Computed values

We ran DFT-PBE on Ti3V2Ge3 [P63/mcm] (+0.8% uniaxial deformation along [0001]) and found that its density of states N(E) averaged over approximately E_F ± 0.4 eV is 0.773 states/eV per atom, its strain energy is 0.875 meV/atom and its σ (uniaxial, tension positive) is 2.396 GPa. When Si6C5Ge [Cm] (-1.6% uniaxial strain along [001]) is calculated with DFT-PBEsol, the density of states N(E) averaged over approximately E_F ± 0.4 eV is 0.082 states/eV per atom, the strain energy is 3.105 meV/atom and the σ (uniaxial, tension positive) is -5.431 GPa. When zinc(II) selenide (ZnSe) is calculated with PET-MAD-S 1.6 (machine-learned potential), the incompressibility is 61 GPa. In experiments on it, the bulk modulus is 59.5 GPa. We ran DFT-PBE on Pt2Al3 [P-3m1] (-2.4% biaxial strain in the (0001) plane) (remark: without LO-TO splitting) and found that its highest phonon wavenumber at q = 0 (without LO–TO splitting) is 355 cm-1. When BaPbLaPO6 [F-43m] ((001) plane strained biaxially by +1%) is calculated with CHGNet 0.3.0 (machine-learned potential), the strain energy is 1.926 meV/atom and the direction-averaged in-plane stress σ_ip (positive for tension) is 2.185 GPa. When Ta3NbO10 [Pm] (+1.5% uniaxial strain along [001]) is calculated with DFT-PBE, the lattice parameter along the a axis is 6.829 Å, the unit-cell edge length b is 3.881 Å, the c-axis length is 7.851 Å, the ρ is 6.641 g cm⁻³, the mean nearest-neighbour distance is 1.941 Å and the shortest O–neighbor distance in the first coordination shell is 1.869 Å. When AlBNSb [Pmm2] is calculated with PET-OMat-S (machine-learned potential), the lowest optical phonon frequency at Γ (imaginary shown as negative) is 51.07 cm-1. We ran PET-MAD-S 1.6 (machine-learned potential) on InAlSb2 [P-4m2] and found that its atomic volume is 32.1 A^3/atom. We ran PBE+U on Eu2GeP2 [Ibam] and found that its maximum atom-resolved spin moment is 6.750 Bohr magnetons. We ran MACE-MPA-0 (machine-learned potential) on FeMnNiPt [P4/mmm] and found that its elastic modulus C44 is 123.6 GPa, its VRH Poisson's ratio is 0.294, its speed of sound (longitudinal, polycrystalline) is 5.196 km/s, its speed of sound (shear waves, polycrystal) is 2.807 km/s and its Debye temperature from elastic wave velocities is 394.2 K. We ran DFT-PBEsol on SnGeSi4O12 [C2] and found that its atomic volume is 13.6 A^3/atom. We ran SevenNet-0 (machine-learned potential) on silver chromium disulfide (AgCrS2) [R3m] and found that its atomic volume is 18.5 A^3/atom. In experiments on it, the volume is 17.93 Å³/atom (4 K, diffraction). When O'3-sodium manganese(III) oxide is calculated with DFT (r2SCAN) (remark: not the ground state), the magnetic moment is 1.00 Bohr magnetons per atom. We ran LAK on NaAgSc2Te2Se2 [P4/mmm] (+3.6% [110]/[001] shear strain) and found that its density of states N(E) averaged over approximately E_F ± 0.2 eV is 0.222 states/eV per atom, its strain energy is 2.688 meV/atom and its σ_shear is 0.926 GPa. When Sr3ZrTi2O9 [P-3m1] is calculated with rigid-ion Morse (force field), the atomic volume is 12.8 A^3/atom. When Ga2SeS [Pmn21] is calculated with DFT-PBE, the ρ is 4.024 g cm⁻³, the mean nearest-neighbour distance is 2.397 Å, the lattice parameter along the a axis is 3.811 Å, the unit-cell edge length b is 5.821 Å, the c-axis length is 9.317 Å and the avg. NN distance at the Ga site (4 neighbors) is 2.448 Å. We ran BLYP on Na2PdC2 [P-3m1] (at 2.5 GPa) and found that its hole eff. mass (directional harmonic avg.) is 0.858 m0. When ScAl3O6 [P-3m1] is calculated with DFT-PBEsol, the calculated E_gap is 4.18 eV. When RuPb2TaO6 [Fm-3m] is calculated with SevenNet-l3i5 (machine-learned potential), the atomic volume is 13.2 A^3/atom. We ran DFT (r2SCAN) on SnSi3 [R3m] (in the unit cell of GeSi3) and found that its mean nearest-neighbour distance is 2.321 Å and its avg. NN distance at the Sn site (4 neighbors) is 2.451 Å. When MnFePtPd [Pmmm] (in the unit cell of MnFePtNi) is calculated with DFT-PBE, the magnetic moment is 1.81 Bohr magnetons per atom. We ran DFT-PBE on Fe3Ni2 [P4/mmm] ((001) plane strained biaxially by +1.2%) and found that its calculated E_gap is 0.00 eV. We ran DFT-PBEsol on Pb3CdSn2Se6 [Cmmm] (on the lattice of Pb3CdSn2S6) and found that its calculated E_gap is 0.00 eV. We ran DFT-PBE on double perovskite Ba2NiMoO6 (remark: not the ground state) and found that its atomic volume is 13.3 A^3/atom. When Ba2NiMoO6 (Fm-3m) is measured, the volume is 13.03 Å³/atom (diffraction). When chalcopyrite magnesium silicon nitride ((001) plane strained biaxially by -3.6%) is calculated with DFT (r2SCAN), the lowest optical phonon frequency at Γ (imaginary shown as negative) is 316.3 cm-1. We ran DFT-PBEsol on AgCuIn2S4 [I-4] and found that its atomic volume is 22.2 A^3/atom. We ran DFT (LDA) on cubic perovskite potassium niobium oxide (+1.2% uniaxial deformation along [111]) (remark: without LO-TO splitting) and found that its highest phonon wavenumber at q = 0 (without LO–TO splitting) is 532 cm-1. In the lab, unstrained KNbO3 (cubic, Pm-3m) shows a highest zone-centre phonon of 826 cm⁻¹ (710 K, LO3 mode, IR reflectance). When LaVO2S [P4/mmm] is calculated with WC (remark: not the ground state), the magnetic moment is 0.30 Bohr magnetons per atom. We ran SCAN on InGa2AlAs4 [Pm] (+2.4% uniaxial strain along [010], other dimensions held) and found that its calculated E_gap is 0.61 eV. When Mg6CdSn [P4/mmm] is calculated with DFT-PBE, the ρ is 3.489 g cm⁻³, the mean nearest-neighbour distance is 3.143 Å, the lattice parameter along the a axis is 4.446 Å, the c-axis length is 9.079 Å and the avg. NN distance at the Cd site (12 neighbors) is 3.157 Å. When Si5Ge7 [C2] is calculated with DFT (LDA), the calculated E_gap is 0.70 eV. When tetragonal silicon(IV) sulfide [I-42d] is calculated with PBEsol0, the calculated E_gap is 4.40 eV.